Co$_4$Cu$_5$ (I4/mmm) by PBEsol => average volume per atom 10.9 Å³/atom
Sr$_4$GeSe$_5$ (I4) by HSEsol => average volume per atom 28.7 Å³/atom
Pd6In3Tl2Ga (Cmmm) by SevenNet-l3i5 (machine-learned potential) => average volume per atom 18.5 Å³/atom
Ba$_2$CaAl$_2$As$_4$ (C2/m) by PET-OMAD-S (machine-learned potential) => average volume per atom 26.2 Å³/atom
Zr3TaSi4Te4 (I4mm) by rVV10 => average volume per atom 22.9 Å³/atom
LaInO$_3$ (P6$_3$/mmc) by PBEsol => average volume per atom 15.5 Å³/atom; vs lab value: LaInO3 (Pnma): volume = 13.97 Å³/atom (295 K, diffraction)
B1 HfC by r2SCAN => average volume per atom 12.4 Å³/atom
fluorite-type PtSn$_2$, biaxially strained by +2% in the (111) plane by r2SCAN+SOC => average volume per atom 23.0 Å³/atom; vs lab value: unstrained PtSn2 (Fm-3m): volume = 22.19 Å³/atom (diffraction)
CdZn4Se5 (R3m) by r2SCAN => average volume per atom 23.9 Å³/atom
ordered GeS$_{0.5}$Te$_{0.5}$ (Cm) by PET-MAD-S 1.6 (machine-learned potential) (remark: doubtful: it relaxed to a cell whose proportions differ from the given one's by over 8%) => average volume per atom 24.9 Å³/atom
NbWMo$_2$Si$_8$ (Pmmm) by HSE06 => average volume per atom 13.6 Å³/atom
AlSnCu (Ima2) by OFR2 => average volume per atom 17.1 Å³/atom
Mg$_2$SiO$_4$ (P-3m1) by SOGGA => average volume per atom 10.4 Å³/atom; vs lab value: Mg2SiO4 (Pnma): volume = 10.31 Å³/atom (77 K, diffraction)
Mo$_3$Ir (Pm-3n) by r2SCAN => average volume per atom 15.4 Å³/atom
Ga2MoSc2V (#115) by LDA => average volume per atom 16.7 Å³/atom
Ba$_2$AgAuSb$_2$ (P-6m2) by r2SCAN => average volume per atom 31.6 Å³/atom
Ag2Cu3Zn (P4/mmm) by PET-OMat-S (machine-learned potential) => average volume per atom 14.2 Å³/atom
ordered GaTe$_{0.25}$Se$_{0.5}$S$_{0.25}$ (Cm) by rVV10 => average volume per atom 26.4 Å³/atom
Ga$_2$Al$_2$N$_3$P (P3m1), biaxially strained by +1.6% in the (0001) plane by LDA => average volume per atom 12.8 Å³/atom
Hf$_2$WAl$_3$ (R-3m), under uniaxial strain of +3% in the [0001] direction by HISS => average volume per atom 17.6 Å³/atom
Cs$_2$AcLaSeS$_3$ (Pm) by SCAN+rVV10 => average volume per atom 34.3 Å³/atom
ordered Sn$_{0.5}$Ge$_{0.5}$O (P4/nmm), under uniaxial strain of -1% in the [100] direction by rVV10 => average volume per atom 16.8 Å³/atom
HfNCl (R-3m) by PBEsol => average volume per atom 17.8 Å³/atom
LaAuGa$_6$ (P4/mmm), biaxially strained by +2% in the (100) plane by PBEsol => average volume per atom 19.6 Å³/atom